Compound & Symmetry & Functional & Remark & Result \\
\hline
monoclinic NaIBr4 & C2/c, No. 15 & r²SCAN+rVV10 & - & formation energy -0.61 eV atom⁻¹ \\
orthorhombic Ti3Mn2RuSi3 & Amm2, No. 38 & r2SCAN meta-GGA & - & mean Bader charge on titanium atoms 1.38 e; mean Bader charge on manganese atoms -0.07 e; mean Bader charge on ruthenium atoms -1.12 e; mean Bader charge on silicon atoms -0.96 e \\
orthorhombic Sr3Ni4As4 & Immm, No. 71 & r2SCAN meta-GGA & - & cell volume per atom 19.4 Å3/atom \\
rhombohedral LaZr3F15 & R3m, No. 160 & r2SCAN meta-GGA & - & number of 5d electrons per lanthanum atom in filled states 0.9; barycentre of the filled part of the La 5d band referenced to the valence band edge Ev -2.80 eV; number of 4f electrons per lanthanum atom in filled states 0.2; barycentre of the filled part of the La 4f band referenced to the valence band edge Ev -2.02 eV; number of 4d electrons per zirconium atom in filled states 1.4; barycentre of the filled part of the Zr 4d band referenced to the valence band edge Ev -2.91 eV \\
monoclinic Rb3ScO3 & C2/m, No. 12 & r2SCAN meta-GGA & - & energy above the convex hull 5 meV per atom; atomisation energy per atom 4.30 eV atom⁻¹; crystallographic density Dx 3.80 g/cm3 \\
monoclinic Pd4Pt3 & C2/m, No. 12 & r2SCAN meta-GGA & - & G-modulus 48.8 GPa; Young's modulus 136 GPa; Poisson's ratio (μ) 0.39; crystallographic density Dx 15.6 g/cm3; modulus of hydrostatic compression 212 GPa; universal elastic anisotropy (AU) 3.1 \\
Cs2SrI4 & C2/m & r²SCAN+rVV10 & - & splitting of the top two valence bands 0.20 eV \\
TmTl & Pm-3m & r2SCAN meta-GGA & - & intensity reflection coefficient at 450 nm 67 %; intensity reflection coefficient at 550 nm 63 %; intensity reflection coefficient at 633 nm 61 %; intensity reflection coefficient at 650 nm 61 % \\
monoclinic La2CoSn2 & C2/m, No. 12 & r2SCAN meta-GGA & - & cell volume per atom 27.5 Å3/atom \\
orthorhombic Ca2Zn2Sn & Immm, No. 71 & r2SCAN meta-GGA & - & abs. cross section per particle volume (small sphere in water, 400–700 nm) 18 μm²/μm³; abs. cross section per particle volume (small sphere in water, 700–1350 nm) 4.1 μm²/μm³ \\
orthorhombic Li2PtS2 & Immm, No. 71 & r2SCAN meta-GGA & - & formation energy -1.07 eV atom⁻¹ \\
Sc2ZrZn2 & P4/mbm & r2SCAN meta-GGA & - & net spin moment 0.21 Bohr magnetons per atom \\
rhombohedral Rb2MnZr3S8 & R3m, No. 160 & r²SCAN+rVV10 shifted to the HSE06 gap & - & n∞ 2.37; electronic part of the relative permittivity (εel) 5.63; index of refraction at 589 nm 2.67; zero-frequency electronic birefringence Δn(0) 0.321; birefringence (λ = 589 nm) 0.560; photon energy at which the direct absorption coefficient reaches 1 μm⁻¹ 1.85 eV \\
rhombohedral SrCoO3 & R-3m, No. 166 & r²SCAN+U & One compound that might be among its lowest competing phases, Sr5Co4O12 (from the Materials Project, space group P-3c1, with 126 atoms in its primitive cell), went uncalculated, so the energy above the hull may be too low & energy above the convex hull 86 meV per atom \\
tetragonal HfCr2Al5 & I4/mmm, No. 139 & r2SCAN meta-GGA & - & Hf 5d partial density of states at the Fermi level per eV per Hf atom 0.63; Cr 3d partial density of states at the Fermi level per eV per Cr atom 0.62; Al 3p partial density of states at the Fermi level per eV per Al atom 0.19 \\
Ti2S3 & C2/c & HSE06 hybrid DFT & - & calculated band-gap energy 0.49 eV \\
Mg8PtSn2 & Immm & r2SCAN meta-GGA & metallic, and in good metals electrons carry most of the heat & K/μ 2.18; longitudinal acoustic velocity 4.27 km s⁻¹; shear sound velocity 2.28 km s⁻¹; average sound speed v_avg 2.54 km s⁻¹; θD 273 K; minimal lattice thermal conductivity (k_min) 0.64 W/(m K) \\
tetragonal LaY2Al3 & P4/mmm, No. 123 & r2SCAN meta-GGA & - & intraband plasma frequency 3.10 eV; vF,rms 4.78 ×10⁵ m/s; ρλ 26.4 ×10⁻¹⁶ Ω m²; ωp,min 2.40 eV; largest principal plasma frequency 3.40 eV; resistivity × MFP along the best axis 22.6 ×10⁻¹⁶ Ω m² \\
Zr2Rh2Sn & P4/mbm & r2SCAN meta-GGA & - & formation energy -0.82 eV atom⁻¹ \\
hexagonal UPdSn & P63/mmc, No. 194 & r2SCAN meta-GGA & - & number of 5s electrons per tin atom in filled states 1.2; occupied Sn 5s band center relative to the Fermi level -7.91 eV; number of 5p electrons per tin atom in filled states 2.5; occupied Sn 5p band center relative to the Fermi level -3.01 eV \\
tetragonal TiFePt2 & P4/mmm, No. 123 & r²SCAN+SOC & - & MCA constant 1.30 MJ/m³; MCA energy 0.46 meV per magnetic atom; anisotropy field Ba 8.2 T; magnetic hardness parameter κ 3.21; theoretical (BH)_max 31 kJ/m³; spin magnetization 0.40 T \\
Cu2BeSiSe4 & I-42m & r²SCAN+SOC & - & VB spin splitting 0.00 meV; conduction-electron spin splitting 0.00 meV; coefficient α of the linear-in-k spin splitting in the conduction band 0.09 eV Å \\
La6NiCl11 & C2/m & r²SCAN+rVV10 & - & nearest-neighbour La–Ni distance 2.41 Å; nearest-neighbour La–Cl distance 2.88 Å \\
orthorhombic Ca2AgSi3 & Fddd, No. 70 & r2SCAN meta-GGA & - & abs. cross section per particle volume (small sphere in water, 400–700 nm) 9.8 μm²/μm³; abs. cross section per particle volume (small sphere in water, 700–1350 nm) 5.8 μm²/μm³ \\
monoclinic K4Na2TeO6 & P21/c, No. 14 & HSE06 hybrid DFT & - & calculated minimum direct band gap 4.14 eV; calculated band-gap energy (incl. SOC) 4.15 eV; calculated minimum direct band gap with spin-orbit coupling 4.15 eV \\
triclinic PtRhF6 & P-1, No. 2 & r2SCAN meta-GGA & - & largest on-site spin moment (sphere-integrated) 0.52 μ_B \\
La3Ni3Ru & C2/m & r2SCAN meta-GGA & - & electric field gradient Vzz at Ru -1.17 ×10²¹ V/m²; EFG asymmetry (Ru) 0.43; unsigned quadrupole coupling constant (QCC) of Ru 13.0 MHz; highest NQR transition frequency for Ru 3.77 MHz \\
tetragonal Ba3Mn2S7 & I4/mmm, No. 139 & r2SCAN meta-GGA & - & nearest-neighbour Mn–S distance 2.33 Å; nearest-neighbour Ba–S distance 3.16 Å \\
trigonal Ni6GaAl2 & P-3m1, No. 164 & r2SCAN meta-GGA & - & unscreened free-electron (Drude) plasma energy 4.60 eV; lowest principal unscreened plasma frequency 4.46 eV; position of the lowest plasmon resonance 16.26 eV; LSPR quality factor −ε′/ε″ (λ = 633 nm) 0.48; percentage of solar radiation absorbed by an opaque slab 38 %; visible light transmittance of a 10 nm film 33 % \\
tetragonal Ba2PdAu & P4/mmm, No. 123 & r2SCAN meta-GGA & - & intraband plasma frequency 4.31 eV; vF,rms 6.73 ×10⁵ m/s; ρλ 18.0 ×10⁻¹⁶ Ω m²; ωp,min 4.29 eV; largest principal plasma frequency 4.35 eV; resistivity × MFP along the best axis 17.2 ×10⁻¹⁶ Ω m² \\
cubic NbRhGe & F-43m, No. 216 & r2SCAN meta-GGA & - & pressure derivative of the band gap -2.5 meV/GPa; calculated ∂Eg/∂(ln V) 0.48 eV; calculated dE_g^dir/d ln V 0.33 eV; modulus of hydrostatic compression 189 GPa \\
NaRh(CO3)2 & R-3 & r2SCAN meta-GGA & - & density of states effective mass for electrons 19 m_e; 300 K effective density of conduction-band states NC 2e+21 per cm³; gap to the next-higher conduction band 0.14 eV; effective mass of holes 7.0 m_e; mh* (DOS) 16 m_e; VB effective density of states at room temperature 1.6e+21 per cm³ \\